Computed values

WNi3Zn2 (1 0 1) [P4/mmm], 12.9 Å film / r2SCAN+rVV10 / work function: 4.57 eV
Sc3RhGa2 [P4/mmm] / DFT (PBEsol) (remark: without LO-TO splitting) / highest zone-center phonon: 273 cm-1
Pt8AgAu [P2/m] / DFT (PBEsol) / formation energy: 0.01 eV/atom
Hf2ZrNb2S10 [P3m1], neutral vacant S site (site 9 of 10), 45-atom cell / HSE06+D3(BJ) / density of states within about 0.4 eV of the Fermi level: 0.224 states/eV per atom
Fe4PtNi (1 1 0) [Pmmm], 6.2 Å film / DFT-LDA / calculated band gap: 0.00 eV
Hf2Si (dihafnium silicide), (10-10) surface slab, about 12 Å thick / rev-vdW-DF2 / density of states within about 0.2 eV of the Fermi level: 0.736 states/eV per atom
Sr2MgAu4Ge3 [P-4m2], neutral Mg-on-Au antisite (site 3 of 3), 30-atom cell / r2SCAN+rVV10 / density of states within about 0.4 eV of the Fermi level: 0.381 states/eV per atom
ordered BaPd3Ga0.5Al0.5 (11-20) [R-3], 13.3 Å film / HSE06 hybrid DFT / density of states within about 0.2 eV of the Fermi level: 0.311 states/eV per atom
Au4InSi [P-1], (100) surface, 8.9 Å film / SG4 (remark: doubtful: it includes the strain energy of another functional's geometry) / surface energy: 0.83 J/m2
Ni5Sb2 [P-1] / DFT-LDA / density of states within about 0.4 eV of the Fermi level: 0.773 states/eV per atom
NbWSe4 [Pm] / rVV10 / density of states within about 0.4 eV of the Fermi level: 0.506 states/eV per atom
Ba2SnTe3 [C2/c] / SOGGA (remark: doubtful: it includes the strain energy of another functional's geometry) / formation energy: -1.19 eV/atom
ZrSe2 (zirconium diselenide) [P63mc], free-standing 2D crystal, 1 layer / r2SCAN+D3(BJ) / calculated band gap: 0.86 eV [expt.: ZrSe2 (P-3m1): band gap = 1.1 eV (film, doped, 1 layer, 300 K, ARPES)]
ordered Mg0.25Hg0.25Cd0.5S [Cm] / HSE06 hybrid DFT / calculated band gap: 1.80 eV
Ca2Ir4ZnGe3 [C222], Si substituting for Ge (5-fold site), 1 in 9 / DFT (PBEsol) / substitution energy: -0.85 eV
HfZrTiIn [Pmmm] / BEEF-vdW / volume: 20.9 Å³/atom
MnFe5Ni6 [P4/mmm] / r2SCAN meta-GGA (remark: doubtful: it includes the strain energy of another functional's geometry) / formation energy: -0.07 eV/atom
ordered GaAs0.75Sb0.25 [P1], Si dopant on a Ga site (site 8 of 8), 1 in 16 / rMS-RPBEl / calculated gap between filled and empty levels: 0.000 eV
VIrCoAl (1 1 0) [F-43m], 8.3 Å film / DFT (PBEsol) / magnetic moment: 0.05 μB/atom
Co2Pt5Ni3 (1 0 0) [C2/m], 16.3 Å film / PET-OMat-S (machine-learned potential) / surface energy: 2.34 J/m2
CuAgCdI4 [C2] / HSE06 hybrid DFT / calculated band gap: 2.74 eV
AgGaTe2 (silver gallium telluride) [R3m], S dopant on a Te site (next to 1 Ag and 3 Ga), 1 in 14 / HSE06 hybrid DFT / substitution energy: 0.27 eV
Ga2Al6N7P [P3m1], neutral vacant N site (site 6 of 7), 48-atom cell / HSE06 hybrid DFT / density of states within about 0.4 eV of the Fermi level: 0.081 states/eV per atom
La2YNi2B2N3 (1 0 0) [I4/mmm], 3.6 Å film / HISS / calculated band gap: 0.00 eV
Pt4Cu3 [I4/mmm] / DFT (PBEsol) / elastic constant C33: 253.9 GPa / elastic constant C44: 105.1 GPa / Poisson's ratio (Hill average): 0.353 / longitudinal speed of sound in a polycrystal: 4.418 km/s / transverse speed of sound in a polycrystal: 2.103 km/s / elastic Debye temperature: 295.9 K
ThGe [Fm-3m], In dopant on a Ge site, 1 in 16 / DFT (PBEsol) / density of states within about 0.4 eV of the Fermi level: 0.451 states/eV per atom
PtSnSe (1 0 0) [Pca21], 12.5 Å film / optB88-vdW (remark: doubtful: it includes the strain energy of another functional's geometry) / surface energy: 1.15 J/m2
YCoAl5 [P4/mmm], Cd dopant on an Al site (12-fold site), 1 in 20 / r2SCAN meta-GGA (remark: doubtful: the k-mesh, or the interpolation on it, may be too coarse) / density of states within about 0.4 eV of the Fermi level: 0.275 states/eV per atom
Zr3Au2In [P4/mmm], W dopant on a Zr site (next to 4 Au, 4 In and 4 Zr), 1 in 12 / r2SCAN+SOC / density of states within about 0.4 eV of the Fermi level: 0.823 states/eV per atom
La3CoAl3Sn2 [P31m] / LAK (remark: doubtful: the average over energy may be far from the value at the Fermi level itself, and can even change the other way) / density of states within about 0.4 eV of the Fermi level: 0.459 states/eV per atom
CaPdCd [Pnma] / DFT-LDA / density of states within about 0.4 eV of the Fermi level: 0.421 states/eV per atom
Y2CoAg (1 1 0) [P4/mmm], 9.5 Å film / HSE06 hybrid DFT / magnetic moment: 0.24 μB/atom